{"compound": "ordered Mg₀.₆₂₅Hg₀.₃₇₅", "space_group": "P6₃/mcm", "system": "neutral Hg on the Mg site (5-fold site), in the magnesium-rich limit, using a cell of 32 atoms", "method": "SCAN", "remark": "doubtful: it includes the strain energy of another functional's geometry", "formation energy E_f [eV]": 1.58}
{"compound": "SnSi5", "space_group": "P3m1", "system": "neutral Si vacancy (site 5 of 5), 24-atom cell, Sn-rich", "method": "SCAN", "remark": "doubtful: it includes the strain energy of another functional's geometry", "formation energy E_f [eV]": 3.71}
{"compound": "TiW2", "space_group": "C2/m", "system": "(001) surface, 9.0 Å film", "method": "GGA-PBE", "surface energy γ [J/m2]": 2.76}
{"compound": "S1 Sb2 Te2", "space_group": "C2/m", "system": "(010) facet, 6.2 Å thick film", "method": "revPBE+D3(BJ)", "E_vac − E_CBM [eV]": 4.49}
{"compound": "Al1 Lu1 Ni1 Re1", "space_group": "F4̄3m", "method": "GGA-PBEsol", "a-axis lattice constant [Å]": 6.271}
{"compound": "pyrite-type CdS₂", "system": "(001) facet, 6.3 Å thick film", "method": "PBE+rVV10L", "IP [eV]": 5.13}
{"compound": "Mo", "space_group": "Im-3m", "method": "optB86b-vdW", "D(E) averaged from about 0.4 eV below to about 0.4 eV above EF [states/eV per atom]": 0.654, "directionally averaged bare plasma frequency [eV]": 8.748, "bulk resistivity × MFP, directional mean [10⁻¹⁶ Ω m²]": 5.907, "lab value": "plasma energy 7.2 eV (295 K, Drude fit); Mo (Im-3m): product of resistivity and mean free path 6.2 10⁻¹⁶ Ω m² (film, 295 K, by Fuchs' model, Fuchs-Sondheimer fit of resistivity against thickness)"}
{"compound": "Bi1 In2 Sb1", "space_group": "P2₁/m", "system": "(010) facet, 9.7 Å thick film", "method": "GGA-PBEsol", "surface energy γ [J/m2]": 0.49}
{"compound": "Hf3CN2", "space_group": "P-3m1", "method": "LDA", "average volume per atom [Å^3/atom]": 11.4}
{"compound": "ordered In₀.₈Al₀.₂N", "space_group": "C2/m", "system": "(110) facet, 12.1 Å thick film", "method": "PBEsol+D3", "workfunction [eV]": 4.73}
{"compound": "Cd1 Mg2 S3 Se3 Zn3", "space_group": "P31m", "method": "r2SCAN+rVV10", "average volume per atom [Å^3/atom]": 22.8}
{"compound": "α-LiAlO₂", "space_group": "R3̄m", "method": "vdW-DF-cx", "calculated band gap [eV]": 6.14}
{"compound": "C3 Nb1 Ta1 Ti1", "space_group": "I4mm", "system": "neutral Ti vacancy, 30-atom cell, chemical potentials of the pure elements", "method": "PET-OMAD-S (machine-learned potential)", "formation energy E_f [eV]": 6.23}
{"compound": "N2 Si1 Zn1", "space_group": "P2₁/c", "method": "GGA-PBE", "volumetric mass density [g/cm^3]": 4.530, "average nearest-neighbor distance [Å]": 1.814, "a-axis lattice constant [Å]": 5.369, "unit-cell parameter b [Å]": 6.264, "unit cell dimension c [Å]": 5.301, "conventional unit cell angle β [deg]": 92.48}
{"compound": "Bi1 Sb1", "space_group": "R3m", "system": "(112̄0) facet, 4.5 Å thick film", "method": "HSE06@PBE", "remark": "doubtful: the step to a band edge, which was taken from another method's bands, may not hold here", "IP [eV]": 4.36}
{"compound": "α-WB", "space_group": "I41/amd", "method": "GGA-PBE", "remark": "doubtful: it includes the strain energy of another functional's geometry", "E_f [eV atom⁻¹]": -0.38, "lab value": "formation enthalpy -63 kJ/mol (α, tetragonal Bg α-MoB-type, 298 K)"}